First-principles data

alpha-cristobalite GeO2, -0.5% isotropic strain within the (100) plane | r2SCAN meta-GGA | total energy per atom referenced to zero strain 0.123 meV per atom | direction-averaged in-plane stress σip (positive for tension) -0.270 GPa
MgAgGaSe3 [Cm, No. 8] | PET-MAD-S 1.6 (machine-learned potential) | lowest optical-branch frequency at the BZ center (negative for an imaginary mode) 39.60 1/cm | isotropic average of the lattice thermal conductivity tensor at 300 K 2.214 W m-1 K-1 | average lattice thermal conductivity of the isotopically pure crystal at 300 K 2.237 W m-1 K-1
Ba2RuSnO6 [P4/mmm] | HSE06 hybrid DFT (remark: doubtful; without LO-TO splitting) | highest Γ-point phonon frequency 716 1/cm
SrNiGaGe2 [I4mm, No. 107] | MACE-MPA-0 (machine-learned potential) | formation enthalpy -0.5 eV per atom
BaAg2P4 [Fddd, No. 70] | r2SCAN meta-GGA | calculated Eg^dir 0.771 eV
BaLiSn [P63/mmc, No. 194] | DFT (PBEsol) | elastic constant C33 19.61 GPa | elastic constant C44 6.45 GPa | Drude plasma energy ħω_p averaged over directions 3.059 eV | unscreened plasma energy in the basal plane 2.586 eV | intraband plasma frequency ωp (E ∥ c) 3.835 eV | orientationally averaged ρλ figure of merit 17.49 10⁻¹⁶ Ω m²
stannite-type Ag2ZnSnS4, under biaxial strain of +1% in the (110) plane, other dimensions fixed | DFT (PBEsol) | total energy per atom referenced to zero strain 2.070 meV per atom | direction-averaged in-plane stress σip (positive for tension) 1.458 GPa
Mo2SiGe3 [Amm2, No. 38] | r2SCAN-L | mean density of states in a window of roughly ±0.2 eV centred on EF 0.153 states/eV per atom
ZnO2 [Pa-3, No. 205], under biaxial strain of +3% in the (001) plane, other dimensions fixed | DFT (PBEsol) | total energy per atom referenced to zero strain 17.35 meV per atom | direction-averaged in-plane stress σip (positive for tension) 8.795 GPa
InAlZn2 [P4/mmm], on the lattice of InAlSn2 | HSE06 hybrid DFT | calculated E_gap 0.0 eV
SrPbSn2O6 [R3], +0.8% uniaxial strain along [0001] | DFT (PBEsol) | lowest optical-branch frequency at the BZ center (negative for an imaginary mode) 88.17 1/cm | relative permittivity εr (electronic contribution, averaged over directions) 4.757 | direction-averaged n(0) 2.181 | birefringence (ne − no) -0.014
K2TiRuC6 [Fm-3m, No. 225] | SevenNet-0 (machine-learned potential) | average volume per atom 14 Å³ per atom
ZrTaTiSi6 [P2, No. 3] | PET-OMAD-S (machine-learned potential) | shear modulus (VRH average) 98.64 GPa | Hill Young's modulus EH 241.2 GPa | isotropic Poisson ratio (VRH) 0.223 | polycrystalline longitudinal sound velocity 6.733 km s⁻¹ | transverse acoustic velocity vT in polycrystalline form 4.020 km s⁻¹ | θD from elastic constants 539.9 K
KRhF6 [R-3, No. 148] | r2SCAN meta-GGA (remark: doubtful: two programs disagree under PBEsol) | mass density 3.265 g cm⁻³ | a-axis length 5.407 Å | mean distance d_avg of the 6 nearest atoms from the K site 2.699 Å; vs expt.: a = 7.46 Å (powder XRD)
In2Ga2As3Sb [P3m1, No. 156], under uniaxial strain of -1.6% in the [1-100] direction | PET-OMAD-S (machine-learned potential) (remark: without LO-TO splitting) | highest Γ-point phonon frequency 242 1/cm
TaFeIrAl [F-43m, No. 216] | DFT-LDA | formation enthalpy -0.6 eV per atom
Mg7S2Se3Te2 [R3m, No. 160] | r2SCAN meta-GGA | formation enthalpy -1.4 eV per atom
Ba2Ag2S3O [Fmmm, No. 69] | HSE06 hybrid DFT | average volume per atom 24 Å³ per atom
Ti3GeN4O2 [P1, No. 1] | r2SCAN meta-GGA | mass density 3.189 g cm⁻³ | mean nearest-neighbour (NN) spacing 1.816 Å | a-axis length 5.340 Å | unit cell dimension b 5.790 Å | cell parameter along the c axis 5.818 Å | mean interatomic distance between germanium and its 4 nearest neighbouring atoms 1.817 Å
ZrV3N4 [I4/mmm, No. 139] | r2SCAN meta-GGA | formation enthalpy -1.2 eV per atom
Pd2Ge [I4/mmm, No. 139] | r2SCAN meta-GGA | ρ(300 K) 7 micro-ohm cm
MgLaNi2Bi2 [P-3m1, No. 164] | MS0 | formation enthalpy -0.4 eV per atom
Al2CO [P-4m2, No. 115] | DFT-LDA | calculated E_gap 1.0 eV
TaMoAsP [Imm2] | rSCAN | mean density of states in a window of roughly ±0.2 eV centred on EF 0.358 states/eV per atom | mean Fermi velocity ⟨vF⟩ 5.026 10⁵ m/s
Sr2CuO3 [Immm, No. 71], under uniaxial strain of -2% in the [001] direction | DFT (PBEsol) | lowest optical-branch frequency at the BZ center (negative for an imaginary mode) 123.0 1/cm
Ta2W2Mo [I4mm], +3% uniaxial strain along [100] | EAM (force field) | average volume per atom 17 Å³ per atom
AgAuO2 [Pmmm] | MACE-MPA-0 (machine-learned potential) | lowest optical-branch frequency at the BZ center (negative for an imaginary mode) 74.57 1/cm
BeZn2CdSe4 [P-42m, No. 111] | DFT-LDA | hole effective mass mh* harmonically averaged over directions 0.244 m_e
Sr2Pb4Sb3As [Cm, No. 8] | DFT (PBEsol) | formation enthalpy -0.4 eV per atom
CdGa2Se2 [R-3m, No. 166] | DFT (PBEsol) | mass density 5.232 g cm⁻³ | mean nearest-neighbour (NN) spacing 2.696 Å | a-axis length 3.716 Å | mean distance d_avg of the 12 nearest atoms from the Cd site 3.713 Å
MgCd3SeTe3 [Cm, No. 8] | r2SCAN meta-GGA | mean interatomic distance between cadmium and its 4 nearest neighbouring atoms 2.790 Å
Bi2AsSe2 [C2/m, No. 12] | PBEsol+SOC (remark: doubtful: it includes the strain energy of another functional's geometry) | formation enthalpy -0.2 eV per atom